Computed values

formula & symmetry & case & theory & remark & result & measured \\
\hline
ErTi$_2$Fe$_9$ & R$\bar{3}$m & - & r2SCAN meta-GGA & - & density 7.68 g/cm³; energy above competing phases 3 meV/atom; states at Fermi level 0.41 per eV per atom & - \\
BiInS$_3$(1 0 0) surface & P2$_1$/m & - & r²SCAN+rVV10 & - & surface energy 0.3 J/m² & - \\
Cu$_4$Mo$_5$O$_{17}$ & P$\bar{1}$ & - & HSEsol & - & volume 12 Å³ per atom & volume = 12.15 Å³/atom (diffraction) \\
Ba$_2$Si(0 0 1) surface & Pnma & - & RPBE & - & adsorption energy of N by RPBE -0.63 eV & - \\
AgMg31O32 & P4/mmm & - & r²SCAN0 & - & volume 9 Å³ per atom & - \\
NaInTe$_2$ & I4/mcm & neutral In monovacancy & r²SCAN+rVV10 & - & change of the net moment by a vacancy 1 μB & - \\
Rh$_3$InSnSe$_2$ & R$\bar{3}$m & neutral Se monovacancy & r²SCAN+rVV10 & - & change of the net moment by a vacancy 0.00 μB & - \\
ZnAlPS & R3m & Cu atom occupying a Zn lattice site & the study of a defect (r²SCAN, against HSE06's band edges, with one trapped carrier's self-interaction removed) & - & defect's formation energy in mid-gap, under the growth that favours it 0.39 eV & - \\
MgZnS$_2$ & P$\bar{4}$m2 & - & r²SCAN+rVV10 & - & bulk modulus 70 GPa & - \\
Cd2GeSiAs4 & I-4 & - & HSE06 hybrid DFT & - & volume 25 Å³ per atom & - \\
BaSiO$_3$ & P2$_1$/c & - & r²SCAN+rVV10 & - & elongation of the equilibrium shape 1.1; flatness of the equilibrium shape 1.037; share of the equilibrium shape on its main form of face 31 %; mean surface energy of the equilibrium shape 0.88 J/m²; formation energy of a 5 nm particle -3.159 eV per atom; sphericity of the equilibrium shape 0.91 & - \\
Pt5ZnGa2 & Cmmm & - & r2SCAN meta-GGA & - & magnetic moment 0.0 μB per atom & - \\
Sc9Al3O2 & P-3m1 & - & r2SCAN meta-GGA & - & largest atomic moment 0.24 μB; magnetisation 0.17 T; size of the spin polarisation at Fermi level 13 %; lead of parallel spins over the best other order 6 meV per magnetic atom & - \\
Ta$_2$S(0 0 1) surface & Pbcm & - & RPBE & - & adsorption energy of H by RPBE -0.84 eV & - \\
Li2BeSiO4 & C2221 & - & r2SCAN meta-GGA & - & volume 9 Å³ per atom & Li2BeSiO4 (Pc): volume = 8.88 Å³/atom (diffraction) \\
Lu$_2$MoO$_6$ & C2/c & - & r2SCAN meta-GGA & - & depth of the self-trapped electron's level 1.52 eV; electron self-trapping energy 0.66 eV & - \\
La$_3$MgBi$_5$ & P6$_3$/mcm & - & r2SCAN meta-GGA & - & formation energy -0.9 eV per atom & - \\
Sr$_3$Ga$_4$O$_9$ & P$\bar{1}$ & - & r2SCAN meta-GGA & - & depth of the self-trapped hole's level 2.33 eV; hole self-trapping energy 1.07 eV & - \\
SbAsS$_3$ & Pnma & - & HSE06 hybrid DFT & - & theoretical band gap 1.3 eV & SbAsS3 (amorphous): optical gap = 1.93 eV (film, 298 K, indirect allowed Tauc fit, as-prepared, optical transmission) \\
Ta4CoBe & I422 & (332) surface, no spin & r2SCAN meta-GGA & - & surface energy 2.8 J/m² & - \\
orthorhombic BiCrO$_3$(1 0 0) surface & - & - & r2SCAN meta-GGA & - & ionization energy 5.0 eV & - \\
BaHgO2 & R-3m & - & r2SCAN meta-GGA & - & density 6.44 g/cm³; energy above competing phases -173 meV/atom; cohesive energy 3.81 eV/atom & - \\
Ho2MgTe4 & Fd-3m & - & HSE06 hybrid DFT & 4f levels left out & theoretical least direct gap 1.29 eV; theoretical band gap with spin-orbit coupling 0.99 eV & - \\
ZrFeIr & Imma & - & r2SCAN meta-GGA & - & bulk modulus 197 GPa & - \\
Nb & - & no spin & r²SCAN+D4 & - & formation energy 0.0 eV per atom & - \\
Ba$_8$Mn$_8$O$_{23}$ & Amm2 & neutral O monovacancy, O-rich & r²SCAN+U & - & formation energy 2.7 eV & - \\
LiSn$_4$Se$_5$(3 1 0) surface & I4/m & - & r²SCAN+rVV10 & - & surface energy 0.4 J/m² & - \\
Lu$_2$OsIr$_3$ & P6$_3$/mmc & - & r2SCAN meta-GGA & - & theoretical band gap 0.0 eV & - \\
NiZr$_2$S$_4$ & Cm & - & r2SCAN meta-GGA & - & theoretical band gap 0.2 eV & - \\
Hf$_4$Cd$_2$O(0 0 1) surface & C2/m & - & r2SCAN meta-GGA & - & surface energy 1.5 J/m² & - \\
perovskite ScVO$_3$ & - & neutral O monovacancy & r2SCAN meta-GGA & - & change of the net moment by a vacancy 0.00 μB & - \\
CoSi3P3 & P21 & (101) surface, no spin & r2SCAN meta-GGA & may be polar & surface energy 1.4 J/m² & - \\